First-principles data

Q: What does WC give for bcc Fe?
A: The electronic DOS in a window of about ±0.2 eV centered on the Fermi energy is 0.928 states/eV per atom, the average Fermi velocity is 4.110 10⁵ m/s, the electron spin polarization in an energy window around EF is 47.32 % and the largest local spin magnetic moment μ_spin is 2.201 Bohr magnetons.
As measured, it has an ordered moment of 2.2 μB (for Fe, neutron scattering).

Q: What does DFT-PBEsol give for tetragonal CaPd2Ge2 [I4/mmm] (biaxially strained by +1.5% in the (001) plane)?
A: The electronic DOS in a window of about ±0.2 eV centered on the Fermi energy is 0.521 states/eV per atom, the strain-induced change in total energy is 1.933 meV per atom and the mean in-plane normal stress in the tension-positive convention is 1.093 GPa.

Q: What does DFT-r2SCAN give for tetragonal AgCu2Ga [P4/mmm] (biaxially strained by +3% in the (001) plane)?
A: The εzz (z normal to the (001) plane) is -5.031 %.

Task: estimate the PBE0@PBE result for SnGeSiN4 [Pm].
Answer: calculated energy gap 3.55 eV

Task: estimate the PET-MAD-S 1.6+D3(BJ) (machine-learned potential) result for trigonal W2S3Te [P-3m1] (P3m1 site ordering, fraction of unlike pairs = 5%).
Answer: modulus of rigidity (Hill average) 32.37 GPa, Young's modulus (Voigt–Reuss–Hill average) 82.06 GPa, maximum zone-centre phonon frequency ω_max of the modelled cell 424.7 1/cm, energy relative to the P3m1 ordering with 20% unlike pairs 6.205 meV per atom and Poisson's ratio (Voigt–Reuss–Hill average) 0.267

Q: What does CHGNet 0.3.0 (machine-learned potential) give for orthorhombic TiNi [Pmma] (under 9 GPa)?
A: The average volume per atom is 12.6 A^3/atom.
Experiment gives TiNi (P21/m) at ambient pressure a volume of 13.64 Å³/atom (diffraction).

Q: What does PET-MAD-S 1.6 (machine-learned potential) give for tetragonal Ca4SnBi [P4mm] (remark: without LO-TO splitting)?
A: The highest-frequency Γ mode without LO–TO splitting is 210 1/cm.

Task: estimate the r2SCAN+D3(BJ) result for rhombohedral AsI3 [R-3].
Answer: electron band mass 0.69 m₀

Task: estimate the DFT-PBE result for HfZr4Ti3Si8 [Pm] (+1.5% biaxial strain in the (001) plane, other dimensions held).
Answer: mean nearest-neighbour distance 2.583 angstrom, smallest first-neighbour distance of titanium 2.610 angstrom and maximum first-shell bond length around titanium 2.838 angstrom

Q: What does rigid-ion Morse (force field) give for tetragonal BaSrZr2O6 [P4/mmm] (under 4.5 GPa)?
A: The average volume per atom is 14.2 A^3/atom.

Task: estimate the DFT-PBE result for tetragonal CuIr [P4/mmm].
Answer: minimum optical phonon frequency ω_min at the Γ point (imaginary modes negative) 155.3 1/cm

Task: estimate the DFT-PBE result for hexagonal Mg2Ni [P6_222] (under 15 GPa).
Answer: average volume per atom 14.6 A^3/atom
In experiments on Mg2Ni (P6222) at ambient pressure, the volume is 17.25 Å³/atom (diffraction).